Calculated properties

Calculations on monoclinic RuNiGeSi (Pm, #6) (biaxial ε∥ = -3%, (001) plane) with DFT-PBE yield a calculated band gap of 0.00 eV.
With PBE+D3(BJ), we obtain for hexagonal MoReS4 (P-6m2, #187) an enthalpy of formation of -0.68 eV per atom.
Calculations on 1T-PtSe2 (P-3m1) (+1.5% biaxial strain in the (0001) plane) with PBE+D3(BJ) yield a lattice parameter a of 3.828 Å, a c-axis length of 4.723 Å, a theoretical density of 9.781 g/cm3, a ⟨dNN⟩ of 2.539 Å, a min. Pt–1NN distance of 2.539 Å and a distance from platinum to the furthest atom in its first coordination sphere of 2.539 Å. Experiment gives unstrained PtSe2 (CdI2 type, P-3m1) a = 3.73, c = 5.07 Å (X-ray diffraction). Experiment gives unstrained PtSe2 (P-3m1) a density of 9.53 g/cm³.
Calculations on famatinite Cu3SbS4 (I-42m, #121) (+2% biaxial strain parallel to (001), zero out-of-plane strain) with DFT-r2SCAN yield a density of states N(E) averaged over approximately EF ± 0.2 eV of 0.182 states/eV per atom, a strain-induced change in total energy of 7.289 meV/atom and an average of the two in-plane principal stresses (tension taken as positive) of 3.027 GPa.
Calculations on tetragonal BaCdSb2 (I4/mmm, #139) (lattice fixed to that of BaMnSb2) with DFT-PBEsol yield a calculated band gap of 0.00 eV.
Calculations on HfZr3O8 (P-4m2) with HSE06@PBE yield a calculated band gap of 6.16 eV.
Calculations on cubic trisilicon tetranitride with DFT-PBEsol yield a theoretical density of 4.019 g/cm3, a ⟨dNN⟩ of 1.805 Å, a lattice parameter a of 7.740 Å and a shortest Si–X distance (X any atom) of 1.775 Å. In experiments on it, the density is 4 g/cm³ (γ) and a = 7.738 Å (cubic spinel (gamma), powder, quoted from earlier experiment).
Calculations on InAlCdO4 (R3m) with DFT-PBE yield a harmonic mean of the directional hole effective masses of 2.989 m0.
Calculations on a 2D form of molybdenum(IV) selenide (lattice fixed to that of MoS2) with HSE06@PBE yield an EA of 3.43 eV.
Calculations on a 2D form of WPCl (in-plane εxx = εyy = +1%) with DFT-PBE yield a strain-induced change in total energy of 2.218 meV/atom and an average in-plane stress σ2D (+ tensile, − compressive) of 1.242 N/m.
With vdW-DF-C09, we obtain for open-framework elemental silicon (Si24) a V/N of 22.1 Å³ per atom. Experimentally, Si (Fd-3m) has a volume of 20.02 Å³/atom (300 K, diffraction).
With DFT-PBEsol, we obtain for monoclinic TaVO5 (P21/m, #11) a harmonic mean of the directional hole effective masses of 2.499 m0.
With DFT (LDA), we obtain for tetragonal LiBiGe2O6 (P4/mmm, #123) (at 9 GPa) a calculated min. direct gap of 2.075 eV.
Calculations on rhombohedral AlGa3O6 (R3, #146) (biaxial ε∥ = -0.8%, (10-10) plane) with HSE06@PBE yield a calculated min. direct gap of 5.313 eV. As measured, Al0.5Ga1.5O3 (alloy, monoclinic beta, C2/m) has a band gap of 5.15 eV (film, XPS energy loss onset).
With DFT-PBE, we obtain for hexagonal delafossite copper scandium oxide a frequency of the lowest Γ-point optical mode (negative values denote imaginary frequencies) of 52.63 cm-1.
Calculations on tetragonal Bi2ScAlO6 (P4/mmm, #123) with DFT-PBE yield a theoretical density of 7.940 g/cm3, a ⟨dNN⟩ of 2.082 Å, a lattice parameter a of 3.968 Å, a c-axis length of 7.783 Å and an average Bi-site bond length (12 nearest neighbors) of 2.788 Å.